Computed values

Li6PO5I (F-43m, #216); HSE; formation energy -2.2 eV/atom
RuSn2 (Fm-3m, #225); GGA-PBEsol; formation energy -0.1 eV/atom
PdCoAu6 (I4/mmm, #139); EAM (force field); shear modulus (Hill average) 35.29 GPa; Young's modulus (Hill average) 99.22 GPa; elastic constant C11 203.9 GPa; elastic constant C12 162.5 GPa; elastic constant C13 162.2 GPa; elastic constant C33 195.9 GPa
Fe3Pd5 (P4/mmm, #123), under uniaxial strain of -2.4% in the [100] direction; GGA-PBEsol; net magnetic moment 1.3 μB/atom
NpP (Pm-3m, #221); PBEsol+SOC; net magnetic moment 1.7 μB/atom
Mn2Ga5 (P4/mbm, #127), (001) plane strained biaxially by -1.5%; GGA-PBEsol; density of states within about 0.4 eV of the Fermi level 0.461 states/eV per atom; spin polarisation near the Fermi level -22.95 %; largest spin moment on one atom 2.101 μB; mean in-plane stress, positive in tension -4.722 GPa; vs measured: unstrained Mn2Ga5 (P4/mbm): ordered moment 1.777 μB (for Mn, neutron diffraction)
CsIBr6 (R-3, #148); GGA-PBEsol; formation energy -0.7 eV/atom
CaPtGa6 (P4/mmm, #123); HSE (remark: doubtful: it includes the strain energy of another functional's geometry); formation energy -0.5 eV/atom